First-principles data

Within HSE06, a (11-20)-oriented surface of Ge1 Ni1 O3 (R-3) (4.9 Å film) is found to have an avg. NN distance rNN of 1.833 Å, a film thickness (nucleus to nucleus) of 4.310 Å and a shortest interatomic distance of 1.714 Å.
S4 Se4 Sn3 Ta1 (Pm) was studied in r²SCAN+D3(BJ), where its volume per atom equals 24.5 A^3/atom.
Within r²SCAN+SOC, SrAg2InGa (Imm2) is found to have a N(E) within ~0.2 eV of EF of 0.424 states/eV per atom.
A (001)-oriented surface of Ca4 N1 Sn2 (I4_1/amd) (21.5 Å film) was studied in HSE06, where its theoretical energy band gap equals 0.00 eV.
Within PBEsol, a (0001)-oriented surface of hcp cobalt metal (P6_3/mmc) (9.9 Å film) is found to have a work function φ of 5.12 eV. In the lab, the (0001) surface of Co (P63/mmc) shows a work function of 5.1 eV (hcp, (0001) face, 300 K, photoemission).
An Al dopant on an In site (AlIn) (site 2 of 5) in Ga1 In5 Se6 (P3m1) (1 in 20) was studied in LDA, where its theoretical energy separation between the highest filled and lowest empty states equals 0.182 eV.
A neutral Pb-on-Te antisite (PbTe) (next to 3 Cd, 2 Pb and 1 Sn) in Cd1 Pb1 Sn1 Te3 (P1) (36-atom cell) was studied in optB86b-vdW, where its theoretical energy separation between the highest filled and lowest empty states equals 0.000 eV.
The (11-20) surface of LiBa2CuP2 (P-6m2) (8.6 Å film) was studied in r2SCAN, where its E_vac − E_CBM equals 1.82 eV.
A Ti dopant on a Rh site (TiRh) in B2 RhIn (1 in 16) was studied in HSE06, where its N(E) within ~0.4 eV of EF equals 0.300 states/eV per atom, its spin polarization P close to the Fermi level equals 16.74 %, its total spin magnetic moment of the cell equals 3.065 μB and its largest local magnetic moment (spin contribution) equals 1.675 μB.
Within HSEsol+SOC, a (10-10)-oriented surface of Bi2 P1 Ti6 (P-62m) (18.8 Å film) is found to have a N(E) within ~0.2 eV of EF of 0.530 states/eV per atom.
A (100)-oriented surface of Al2 Au1 Ga1 La1 (Imm2) (8.6 Å film) was studied in HSE03, where its theoretical energy band gap equals 0.00 eV.
In substituting for Pd in L12 PdCu3 (Pm-3m) (1 in 8) was studied in PBEsol, where its lattice constant a equals 3.670 Å, its avg. dopant–NN distance (12 neighbors) equals 2.636 Å and its change in cell volume per atom equals 1.306 %.
Within TM, a neutral missing Mo atom (VMo) (next to 3 S and 3 Se) in Mo3 S4 Se4 W1 (P-6m2) (36-atom cell, from the pure elements) (remark: doubtful: it includes the strain energy of another functional's geometry) is found to have an E_form of 5.97 eV.
Within HSE06, an In dopant on a Pb site (InPb) in PbB4O7 (lead tetraborate) (Pmn2_1) (1 in 4) is found to have a lattice constant a of 10.86 Å, a cell parameter along the b axis of 4.450 Å, a cell length c of 4.237 Å, an avg. dopant–NN distance (5 neighbors) of 2.412 Å and a change in cell volume per atom of -0.376 %.
A (001) film of NiCu3 (about 13 Å thick ({10-10} on the underlying hexagonal axes)) was studied in PBEsol, where its N(E) within ~0.2 eV of EF equals 0.440 states/eV per atom.
Within r2SCAN, ScZnVO4 (Imma) is found to have a lattice constant a of 5.876 Å, a cell parameter along the b axis of 6.151 Å and a cell length c of 8.625 Å.
Au1 Mo1 V2 (P4/mmm) was studied in HSE06, where its theoretical energy band gap equals 0.00 eV.
Within PET-OMat-S (machine-learned potential), a neutral missing As atom (VAs) in NaCl-type tin monoarsenide (32-atom cell, Sn-rich) is found to have an E_form of 0.75 eV.
Within PBEsol+D3(BJ), the (010) surface of Cs2TlAs (P21/m) (9.9 Å film) is found to have an E_vac − E_CBM of 1.80 eV.
Within LDA, C substituting for S (site 4 of 5) in ZnS (Cm) (1 in 20) (remark: doubtful: it includes the strain energy of another functional's geometry) is found to have an energy of substitution of 6.37 eV.
A (001)-oriented surface of SnS (stannous sulfide) (P4/nmm) (17.2 Å film) was studied in MACE-MPA-0 (machine-learned potential), where its surface energy σ equals -0.11 J m⁻².
Within r2SCAN, a (11-20)-oriented film of Al2 H2 Sr1 (about 14 Å thick, with Cl for the outermost H) is found to have a work function φ of 4.34 eV.
A neutral Kr interstitial in Zr2CuAs4 (P-4m2) (28-atom cell) was studied in HSE06, where its N(E) within ~0.4 eV of EF equals 0.222 states/eV per atom.
Within HSEsol, a (001)-oriented surface of Au1 Zn5 (P2_1/m) (11.3 Å film) is found to have a work function φ of 4.60 eV.